Ba2TiSnO6 (P4/mmm) was studied in DFT (LDA), where its computed lowest direct bandgap equals 2.830 eV.
Within HSE06@PBE, ordered Ba0.5Sr0.5F2 (P4/nmm) (+1% (001) biaxial strain) is found to have a computed lowest direct bandgap of 8.933 eV.
ordered Ga0.5Al0.5N (P3m1) (+1.5% (10-10) biaxial strain) was studied in RPBE, where its computed lowest direct bandgap equals 2.109 eV.
Within HSEsol, ordered Hf0.5Zr0.5GeO4 (P-4m2) (in the unit cell of HfZrTi2O8) is found to have a computed lowest direct bandgap of 4.651 eV.
rock-salt InN (Fm-3m) (-2.25% biaxial strain in the (001) plane) was studied in MS2 (remark: doubtful: the gap is so narrow that the bands may be crossed or inverted), where its computed lowest direct bandgap equals 0.991 eV. Experimentally, unstrained InN (P63mc) has a band gap of 0.7 eV (approximate).
InGaAlN3 (P3m1) was studied in HSE06@PBE, where its computed lowest direct bandgap equals 1.870 eV.
Within DFT (PBEsol), ordered SnS1.25Se0.75 (Cm) (-2.4% (001) biaxial strain) is found to have a computed lowest direct bandgap of 0.316 eV. In the lab, unstrained SnS1.25Se0.75 (alloy, P-3m1) shows an optical gap of 1.71 eV (300 K, piezoreflectance).
ordered Cd0.75Zn0.25Te (Cm) (+1.5% (001) biaxial strain) was studied in DFT (PBEsol), where its computed lowest direct bandgap equals 0.630 eV.
Within hybrid DFT (HSE06), Cd2BeS2Se (P3m1) is found to have a computed lowest direct bandgap of 1.846 eV.
YGa2AlO6 (Cm) (in the unit cell of InGa2AlO6) was studied in DFT (r2SCAN), where its computed lowest direct bandgap equals 4.026 eV.
CuCa2GaSe4 (I-42m) was studied in PBEsol+D3(BJ), where its computed lowest direct bandgap equals 1.040 eV.
Within GLLB-SC, PbSnSSe (Amm2) (-1% uniaxial strain along [100]) is found to have a computed lowest direct bandgap of 1.375 eV.
InGa3TeSe3 (P3m1) (+1.5% biaxial strain in the (0001) plane, other dimensions held) was studied in PBE0, where its computed lowest direct bandgap equals 1.545 eV.
SiSe2 (P-3m1) was studied in GW (G₀W₀@PBE), where its computed lowest direct bandgap equals 1.822 eV.
Within DFT (PBE), K2Au4CdS4 (Ibam) is found to have a computed lowest direct bandgap of 2.121 eV.
Within GW (G₀W₀@PBE), CaMgTe2 (P3m1) (+3.6% (0001) biaxial strain) is found to have a computed lowest direct bandgap of 3.038 eV.